Computed values

thallium oxide (Tl<sub>2</sub>O<sub>3</sub>) (space group Ia-3, no. 206) by HSE06+D3 -> calculated bandgap energy 0.38 eV; vs experiment: optical gap 1.6 eV
YBCO-124 (Ba2YCu4O8) by LDA, Reuss's bound, as under hydrostatic pressure -> B<sub>0</sub> 131 GPa; vs experiment: bulk modulus 112 GPa (powder, fitted with B' = 8, high-pressure X-ray diffraction)
marshite (CuI) by r²SCAN+D4 -> formation energy from the elements -0.17 eV atom⁻¹; vs experiment: formation enthalpy -67.8 kJ/mol (298.15 K)
bismuth manganese oxide (BiMn<sub>2</sub>O<sub>5</sub>) (space group Pbam, no. 55) by rev-vdW-DF2, Reuss's bound, as under hydrostatic pressure -> B<sub>0</sub> 143 GPa; vs experiment: bulk modulus 138 GPa (synchrotron powder XRD in diamond anvil cell)
ZrSiO4 (space group I41/amd) by r2SCAN meta-GGA (remark: of the electrons alone, at long wavelengths) -> birefringence 0.0511; vs experiment: size of the birefringence 0.055 (zircon, at 589 nm)
FeSb<sub>2</sub>O<sub>4</sub> (space group P4<sub>2</sub>/mbc, no. 135) by HSE06 hybrid DFT -> highest Γ-point phonon frequency including LO-TO splitting 748 1/cm
CuSiO<sub>3</sub>·H<sub>2</sub>O dioptase by r²SCAN+U -> B<sub>0</sub> 99 GPa
ThS (space group Fm-3m) by optB88-vdW -> volume per atom 23.5 Å3/atom; vs experiment: volume 22.80 Å³/atom (diffraction)